First-principles data

hexagonal Ba2AcAu3Si3 (P-6m2)
functional: r²SCAN+rVV10
cell volume per atom: 26.2 Å³/atom

hexagonal Ba2Pd3Ag (P63/mmc)
functional: r2SCAN meta-GGA
cell volume per atom: 22.6 Å³/atom

RbCaRhH6 (R3m)
functional: r2SCAN meta-GGA
cell volume per atom: 14.8 Å³/atom

hexagonal YCdPb (P-62m)
functional: r2SCAN meta-GGA
cell volume per atom: 26.6 Å³/atom

orthorhombic LaAu3In3Sn (Pmm2)
functional: r2SCAN meta-GGA
cell volume per atom: 24.0 Å³/atom

tetragonal K2ZnSiO4 (I-4)
functional: DFT-LDA
cell volume per atom: 13.6 Å³/atom

Li2PbSe2 (P-3m1)
functional: r2SCAN meta-GGA
cell volume per atom: 22.9 Å³/atom

tetragonal LiBaTeF (P4/nmm)
functional: r²SCAN+rVV10
cell volume per atom: 24.3 Å³/atom

trigonal LiNbWO6 (P3)
functional: r2SCAN meta-GGA
cell volume per atom: 10.9 Å³/atom
experiment: LiNbWO6 (P-421m): volume 11.29 Å³/atom (diffraction)

trigonal LiCdInS2 (P3m1)
functional: HSE06 hybrid DFT
cell volume per atom: 24.2 Å³/atom

picotpaulite (TlFe2S3), non-spin-polarized
functional: r²SCAN+rVV10
cell volume per atom: 19.4 Å³/atom
experiment: TlFe2S3 (Cmcm): volume 22.03 Å³/atom (diffraction)

cubic Sc2BeAl (Fm-3m)
functional: r2SCAN meta-GGA
cell volume per atom: 17.8 Å³/atom

orthorhombic BaIn2 (Imma)
functional: r2SCAN meta-GGA
cell volume per atom: 32.6 Å³/atom

tetragonal MgVFe4Si2 (P4/mmm)
functional: GGA-PBEsol
cell volume per atom: 10.9 Å³/atom

RbSbB6O12 (R-3c)
functional: r²SCAN+rVV10
cell volume per atom: 11.0 Å³/atom

Re3Tc (P63/mmc)
functional: r2SCAN meta-GGA
cell volume per atom: 14.6 Å³/atom

rhombohedral K2Sn(BO3)2 (R-3m)
functional: r2SCAN meta-GGA
cell volume per atom: 12.5 Å³/atom

PtZnAl (F-43m)
functional: r2SCAN meta-GGA
cell volume per atom: 17.1 Å³/atom

orthorhombic HoAgSiO4 (Pnma)
functional: r2SCAN meta-GGA
cell volume per atom: 13.4 Å³/atom

monoclinic Ga2Br3Cl (Cm)
functional: r²SCAN+rVV10
cell volume per atom: 30.1 Å³/atom

orthorhombic CaAuCd (Pnma)
functional: r2SCAN meta-GGA
cell volume per atom: 23.5 Å³/atom

orthorhombic KAsBr4 (Pnna)
functional: r²SCAN+rVV10
cell volume per atom: 32.1 Å³/atom

orthorhombic ScRhGe (Pnma)
functional: r²SCAN+rVV10
cell volume per atom: 16.5 Å³/atom

PrZrO2N (P21/c)
functional: r2SCAN meta-GGA
cell volume per atom: 13.9 Å³/atom

ZrRhP (Pnma)
functional: r2SCAN meta-GGA
cell volume per atom: 15.3 Å³/atom

hexagonal BaNiP (P63/mmc)
functional: r2SCAN meta-GGA
cell volume per atom: 22.0 Å³/atom

trigonal AlHS (P3m1)
functional: HSE06+D3
cell volume per atom: 18.0 Å³/atom

orthorhombic Hg2GeTe3 (Cmc21)
functional: vdW-DF-cx
cell volume per atom: 31.6 Å³/atom

orthorhombic Ba3SnH2 (Cmcm)
functional: r2SCAN meta-GGA
cell volume per atom: 32.9 Å³/atom

tetragonal ThCo2Si2 (I4/mmm)
functional: r2SCAN meta-GGA
cell volume per atom: 15.7 Å³/atom

Sb2SeS2 (P3m1)
functional: r2SCAN meta-GGA
cell volume per atom: 26.6 Å³/atom

TaS3 (P21/m)
functional: vdW-DF3-opt2
cell volume per atom: 17.9 Å³/atom
experiment: TaS3 (C2/m): volume 19.46 Å³/atom (293 K, diffraction)